First-principles data

Compound; Symmetry; Case; measured; Functional; Remark; Result
Sn4S3Se; -; nanosheet; -; hybrid DFT (HSE06); doubtful; electron affinity 3.14 eV
Pt6FeNi7; P4/mmm; on the lattice of Mn6FeNi7; -; DFT (PBE); -; "D(E) averaged from about 0.4 eV below to about 0.4 eV above E_F 1.375 states/eV per atom; DOS spin polarization near E_F -7.89 %; max. atomic spin moment m_s 2.766 μ_B"
Si2As3PO14; No. 1; (001) in-plane biaxial strain of +2%; -; HSE06@PBE; -; theoretical E_gap 4.42 eV
InB2N2P; P3m1; -; -; DFT (PBE); -; cell volume per atom 11.2 Å^3/atom
Cs3Mg2NiF9; P63/mmc; -; -; PBE+U; -; net magnetization 0.13 Bohr magnetons per atom
PtMn; P4/mmm; +0.5% biaxial strain in the (110) plane; -; DFT (PBEsol); not the ground state; net magnetization 2.12 Bohr magnetons per atom
In2GaAlO6; No. 146; +1.5% [11-20]/[1-100] shear strain; -; PBE0@PBE; -; theoretical E_gap 4.47 eV
ZrTa2TiSi4; No. 25; -; -; DFT (PBE); -; "unit-cell edge length a 3.641 Å; length of lattice vector b 7.631 Å; c-axis length 4.666 Å; D_calc 7.856 g/cm^3; mean NN distance 2.634 Å; shortest center-to-vertex distance in the Zr coordination polyhedron 2.676 Å"
NbSnS4; P-6m2; -; -; rVV10; -; enthalpy of formation -0.66 eV per atom
In2O3; R-3; +5.4% shear strain between [0001] and [11-20]; unstrained In2O3 (cubic bixbyite, Ia-3): band gap 2.9 eV; DFT (PBE); -; theoretical E_gap 1.21 eV
MoCrO3F2; No. 11; -; -; DFT (r2SCAN); -; net magnetization 0.57 Bohr magnetons per atom
hcp nickel; No. 194; [1-100] axis strained uniaxially by -0.8%; unstrained Ni (Fm-3m): volume 10.94 Å³/atom (293 K, diffraction); MACE-MPA-0 (machine-learned potential); -; cell volume per atom 10.9 Å^3/atom
Ti4Co7Ge6; No. 229; under 6 GPa; -; DFT (PBEsol); -; "unit-cell edge length a 7.487 Å; D_calc 8.228 g/cm^3; mean NN distance 2.411 Å; shortest center-to-vertex distance in the Ti coordination polyhedron 2.647 Å; longest Ti–neighbour distance in the first coordination sphere 2.687 Å; change in cell volume -2.857 %"
LiIrZn2; No. 225; -; -; DFT (PBE); -; enthalpy of formation -0.32 eV per atom
tungsten(IV) telluride; -; nanosheet, +1.6% in-plane uniaxial strain perpendicular to the shortest lattice vector, other dimensions fixed; -; DFT (PBE); without LO-TO splitting; ω_max(Γ) 235 cm⁻¹
In2GaTe2Se; No. 71; under 2 GPa; -; DFT-LDA; -; D(E) averaged from about 0.2 eV below to about 0.2 eV above E_F 0.333 states/eV per atom